{"formula": "Li4Ca3Si2N6", "sg": "C2/m, No. 12", "xc": "r2SCAN meta-GGA", "cell volume per atom [Å³/atom]": 11.1}
{"formula": "BaSn(PO4)2", "sg": "C2/m, No. 12", "xc": "r2SCAN meta-GGA", "cell volume per atom [Å³/atom]": 14.2, "measured": "volume = 14.13 Å³/atom (293 K, diffraction)"}
{"formula": "Si2PH", "sg": "Pnma, No. 62", "xc": "r2SCAN meta-GGA", "cell volume per atom [Å³/atom]": 18.5}
{"formula": "ferroelectric RbH2PO4", "xc": "r2SCAN+rVV10", "cell volume per atom [Å³/atom]": 12.9, "measured": "volume = 13.04 Å³/atom (diffraction)"}